Simulation summary

Crystal  Space group  Case  Method  Remark  Top optical phonon [cm⁻¹]  measured
Y3Au2  Cmmm, no. 65  -  PET-OMAD-S (machine-learned potential)  without LO-TO splitting  163  -
MnTe  F-43m, no. 216  fixed MgTe cell  PET-OMat-S (machine-learned potential)  without LO-TO splitting  159  MnTe (F-43m): highest zone-centre phonon 190 cm⁻¹ (film, 17 K, Raman scattering)
YCoAl2  Cmcm, no. 63  fixed YCoIn2 cell  HSE06  without LO-TO splitting  283  -
ordered Zr0.5Ti0.5Ta2Mo3  C2/m, no. 12  -  HSE06  without LO-TO splitting  247  -
Ag2ZnSiO4  Pc  +1% uniaxial strain along [001]  HSE06  without LO-TO splitting  929  -
Ru2PtPd  P4/mmm, no. 123  -  PBEsol  without LO-TO splitting  217  -
NbW3  P4/mmm, no. 123  -  PET-OMAD-S (machine-learned potential)  without LO-TO splitting  251  -
CdZn2Se3  P3m1, no. 156  under 4.5 GPa pressure  r2SCAN  without LO-TO splitting  249  -